Simulation summary

[r²SCAN+SOC] BaCaAg2Zn2 (C2/m, #12), Sr dopant on a Ca site (SrCa), 1 of 4 replaced (remark: doubtful: it includes the strain energy of another functional's geometry): energy of substitution = 0.25 eV
[DFT-r2SCAN] KNa2CrO4 (I-42m), Sr substituting for K, 1 in 4: unit-cell edge length a = 5.728 Å, cell length c = 7.062 Å, doped-site bond distance d_avg, averaged over the 8 nearest neighbours = 2.688 Å, ΔV/V (per-atom volumes) = -1.590 %
[HISS] PdCu (10-10) (R-3m, #166), film thickness 9.3 Å (remark: doubtful: it includes the strain energy of another functional's geometry): surface energy γ = 1.50 J/m^2
[DFT-HSE06] hexagonal digallium trisulfide, Cd dopant on a Ga site (CdGa) (site 2 of 2), 1 of 12 replaced: energy of substitution = 1.30 eV
[PBEsol+SOC] monoclinic wolframite scandium orthoniobate: calculated widest band gap in the vicinity of the Fermi level = 3.524 eV, calculated energy gap between occupied and unoccupied states = 3.524 eV; vs experiment: band gap = 4.8 eV (monoclinic wolframite-type, powder, UV-vis diffuse reflectance)
[DFT-r2SCAN] PtTa2S2Se4, freestanding sheet: mean density of states in a window of roughly ±0.4 eV centred on E_F = 0.133 states/eV per atom
[DFT-PBEsol] Sb4SeTe5, neutral Te monovacancy (VTe) (site 2 of 3) in a sheet, 20 atoms per supercell (remark: doubtful): valence band maximum below the vacuum level = 4.64 eV
[DFT-r2SCAN] ScZrRu2 (Fm-3m, #225), neutral Sc monovacancy (VSc), 32 atoms per supercell: avg. 1NN radial relaxation around the defect (+ outward, − inward) = 0.014 Å, largest displacement magnitude among host-lattice atoms = 0.079 Å
[r²SCAN+D3(BJ)] 4Hc-tantalum(IV) selenide (P63mc, #186), Ti dopant on a Ta site (TiTa) (site 1 of 2), 1 of 16 replaced (remark: doubtful: the cells may differ in a second way, such as a distortion that only some of them made, so their differences needn't come from the stated change): mean density of states in a window of roughly ±0.4 eV centred on E_F = 0.568 states/eV per atom
[revTPSS] Zr6B3N2 (C2/m, #12): mean density of states in a window of roughly ±0.4 eV centred on E_F = 0.446 states/eV per atom
[vdW-DF-C09] Ca8PN4 (F-43m), (001) surface, 15.7 Å film: WF = 1.00 eV
[DFT-PBEsol] scheelite-type UGeO4 (0 0 1), film thickness 11.0 Å (remark: doubtful): WF = 4.20 eV
[DFT-r2SCAN] NiSe2O5 (nickel(II) diselenite) (C2/c, #15), neutral O monovacancy (VO) (site 2 of 3), 32 atoms per supercell: total spin moment per cell = 0.000 μB, maximum spin magnetic moment on a single atom = 1.700 μB
[r²SCAN+SOC] WMo2AlN4 (11-20) (P3m1, #156), film thickness 5.9 Å: valence band maximum below the vacuum level = 3.93 eV
[LDA+SOC] 1T-HfS2 (P-3m1): calculated widest band gap in the vicinity of the Fermi level = 0.866 eV, calculated energy gap between occupied and unoccupied states = 0.866 eV; vs experiment: band gap = 1.96 eV (1T octahedral layered)
[DFT-r2SCAN] Ti2W5C3N4 (P3m1, #156): ΔH_f = -0.58 eV per atom
[DFT-HSE06] Ca2HgSn (Fm-3m, #225), Ag dopant on a Hg site (AgHg), 1 of 8 replaced: calculated energy gap between occupied and unoccupied states = 0.000 eV
[LDA+U] SrPuO4 (11-20) (R-3m, #166), film thickness 3.9 Å: calculated band gap = 1.02 eV
[r²SCAN+SOC] Ti2Ir6B (Fm-3m), neutral Ir vacancy, 36-atom cell, from the pure elements (remark: doubtful: it includes the strain energy of another functional's geometry): energy of formation = 1.92 eV
[DFT-r2SCAN] Cs2Pt2NiSe4 (1 1 0) (Fmmm, #69), film thickness 11.3 Å: average nearest-neighbor distance = 2.640 Å, distance between the top and bottom atomic planes of the slab = 9.425 Å, separation of the closest pair of atoms = 2.315 Å
[DFT-r2SCAN] K3NbO2SeS (Cm): volume per atom = 28.2 Å3/atom
[DFT-PBEsol] CsY2F7 (Cmmm, #65), neutral F monovacancy (VF) (site 3 of 3), 40 atoms per supercell, pure elements as reference: energy of formation = 6.44 eV
[DFT-HSE06] Ca2CdAsSb (1 0 0) (Cmc21, #36), film thickness 4.4 Å: valence band maximum below the vacuum level = 3.93 eV
[DFT-HSE06] Ca2AgZn4Ge3 (P-4m2), neutral Zn-on-Ca antisite, 30-atom cell, from the pure elements (remark: doubtful: it includes the strain energy of another functional's geometry): energy of formation = 2.67 eV